tetragonal HfGeO$_4$ (hafnium germanate) [P$\bar{4}$m2] by GGA-PBEsol -> lowest zone-centre optic mode frequency (negative when imaginary) -89.94 cm^-1
CaMnPb2 [I-4m2], +2% biaxial strain in the (001) plane by SevenNet-l3i5 (machine-learned potential) -> E(ε) − E(0) 3.436 meV/atom, mean biaxial stress (tension positive) 1.008 GPa
trigonal SiSe$_2$ (silicon diselenide) [P3$_1$21] by LDA (remark: doubtful: it includes the strain energy of another functional's geometry) -> E − E(P6222) -186.1 meV/atom
monoclinic In$_2$GaYN$_4$ (indium gallium yttrium nitride) [Pm], 1.5 GPa by r²SCAN -> calculated energy band gap 1.1 eV
Ge4S2SeTe [I-4m2], at 4 GPa by GGA-PBE -> volume strain ε$_V$ -5.999 %
Pb2SSe [Pmm2] by HSE03 -> calculated energy band gap 0.8 eV [experiment: PbS0.5Se0.5 (alloy, Fm-3m): band gap 0.33 eV (300 K)]
Y3C2Br [P-3m1], +0.75% biaxial strain in the (0001) plane by LDA -> cell volume per atom 19 Å3/atom
tetragonal SnSiO$_4$ [P$\bar{4}$2$_1$m] by SevenNet-l3i5 (machine-learned potential) -> cell volume per atom 10 Å3/atom